Simulation summary

KAgSe (space group P4/nmm) | DFT-r2SCAN | average volume per atom: 26.1 Å3/atom [measured: volume 25.84 Å³/atom (diffraction)]
Au₂PbSb (space group P-6m2) | r2SCAN+rVV10 | calculated density: 12.41 g/cm3 | energy above the convex hull of competing phases: 7 meV atom⁻¹ | E_coh: 3.43 eV per atom | density of states at the Fermi level: 0.39 per eV per atom
ThOsZn (space group Imma) | r2SCAN+rVV10 | calculated density: 14.52 g/cm3 | energy above the convex hull of competing phases: 70 meV atom⁻¹ | E_coh: 5.79 eV per atom | density of states at the Fermi level: 0.54 per eV per atom
Li₂MgCl₄ (space group Cmmm) | DFT-HSE06 | calculated VBM–CBM gap: 7.29 eV
MgCoGe (space group P4/nmm) | DFT-r2SCAN | calculated density: 5.69 g/cm3 | E_coh: 3.65 eV per atom | density of states at the Fermi level: 0.411 per eV per atom
γ-CsSnBr₃ | r2SCAN+rVV10 | magnetic moment per atom: 0.00 Bohr magnetons per atom
LiY2Ga3 (space group P3m1) | DFT-r2SCAN | heat of formation: -0.60 eV per atom
1T-TaS2 (space group P-3m1) | r2SCAN+rVV10 | average volume per atom: 19.5 Å3/atom [measured: TaS2 (Fmm2): volume 35.06 Å³/atom (diffraction)]
MgAg2Sn (space group Fm-3m) | DFT-r2SCAN | calculated density: 7.65 g/cm3 | E_coh: 2.71 eV per atom | density of states at the Fermi level: 0.306 per eV per atom
Rb₂(N₃)Br (space group I4/mmm), window: 120 400 | DFT-PBEsol | wavenumber of the most intense Raman band in the 120–400 cm⁻¹ region: 162 cm⁻¹ | Raman efficiency of the most intense line between 120 and 400 cm⁻¹: 534.0 10⁻⁹ per cm and steradian | Raman efficiency summed over all non-longitudinal modes between 120 and 400 cm⁻¹: 534.0 10⁻⁹ per cm and steradian | Raman area ratio A_peak/A_total (strongest peak within 120–400 cm⁻¹ over full spectrum): 76 % | highest Γ-point phonon frequency without LO–TO splitting: 2109 cm⁻¹
Li₂MgH₄ (space group P4₁22) | Boltzmann transport at a constant relaxation time (r2SCAN's bands fitted to HSE06's, with spin-orbit coupling) | m*_cond (p = 10²¹ cm⁻³, T = 600 K): 2.03 m0 | Seebeck coefficient at 600 K and a hole concentration of 10²¹ cm⁻³ in the constant relaxation time approximation: 179 μV K⁻¹ | n-type power factor anisotropy at 600 K (best-axis peak over worst-axis value at the same doping): 1.0 | p-type power factor anisotropy at 600 K (best-axis peak over worst-axis value at the same doping): 1.2 | complexity factor Nv*K* for n-type doping of 10²¹ carriers/cm³ at 600 K: 2.9 | p-type Fermi surface complexity factor Nv*K* (10²¹ cm⁻³, 600 K): 2.8
MgCdZnP₂ (space group P3m1) | r2SCAN, of the electrons alone, at long wavelengths | refractive index: 3.205 | linear birefringence: 0.175
SrIn₂P₂ (space group P6₃/mmc), temperature: 300 | Boltzmann equation in PET-OMAD (on a structure that the potential relaxed and DFT didn't) | mean phonon thermal conductivity κph at 300 K from the Peierls-Boltzmann equation with a learned interatomic potential: 5.90 W m⁻¹ K⁻¹ | κL along the highest-κL direction (BTE, MLIP, 300 K): 6.20 W m⁻¹ K⁻¹ | LTC in the most thermally resistive direction at 300 K from the phonon Boltzmann equation with MLIP force constants: 5.10 W m⁻¹ K⁻¹ | ratio of largest to smallest principal lattice thermal conductivity at 300 K from the phonon Boltzmann equation with a machine-learnt potential: 1.21 | average isotopically pure lattice thermal conductivity at 300 K (BTE, machine-learning potential): 5.90 W m⁻¹ K⁻¹ | average fractional linewidth Γ/ω at T = 300 K from the phonon BTE with an ML potential: 1.4 %
CaPdN (space group P4/mmm) | DFT-r2SCAN | average volume per atom: 16.3 Å3/atom
Na₂W₂O₇ (space group P-1), gap: G0W0 | the Bethe-Salpeter equation (on r2SCAN's bands) | S1 exciton binding energy (BSE): 1.678 eV | energy offset ΔE of the lowest optically bright exciton from the lowest singlet state: 211 meV | energy difference ΔE between the first non-dark singlet state and the lowest singlet state: 0.000 meV | total oscillator strength f_tot of the first bright exciton: 0.31 per nm³ | first bright exciton's oscillator strength in its most strongly absorbed polarisation: 0.9 per nm³ | E(S1) − E(T1): 512.6 meV
Na₃H₂ (space group Pm-3m) | DFT-r2SCAN | maximum on-site magnetic moment: 0.04 μB | magnetic polarization J: 0.12 T | unsigned degree of spin polarisation at EF: 67 % | magnetic energy difference ΔE = E_other − EFM (lowest-energy other order): 12 meV per magnetic atom
WRePt₂ (space group P4/mmm), wavelength: 633, thickness: 10 | DFT-PBE | minimum ħω_p over polarizations: 5.47 eV | R at 633 nm: 61 % | −ε′/ε″ (633 nm): 0.02 | CIELAB lightness: 82 | red–green coordinate a*: 0.00 | CIE b*: -1
Cs2AgSbI6 (space group Fm-3m) | r2SCAN+rVV10 | magnetic moment per atom: 0.00 Bohr magnetons per atom
B4 ZnO | r2SCAN+rVV10 | average volume per atom: 11.7 Å3/atom [measured: volume 11.90 Å³/atom (298 K, diffraction)]
tetragonal KN₃ (space group I4/mcm) | DFT-HSE06 | calculated VBM–CBM gap: 5.52 eV
KCuO₂ (space group Cmcm) | r2SCAN+rVV10 | magnetic moment per atom: 0.00 Bohr magnetons per atom
LiAlS₂ (space group Pna2₁) | r2SCAN+rVV10 | calculated density: 2.07 g/cm3 | energy above the convex hull of competing phases: -77 meV atom⁻¹ | E_coh: 4.35 eV per atom
ordered SnSe₀.₅S₀.₅ (space group Pmc2₁) | vdW-DF3-opt2 | heat of formation: -0.50 eV per atom
CsInSiS4 (space group I-4) | r2SCAN+rVV10 | average volume per atom: 29.2 Å3/atom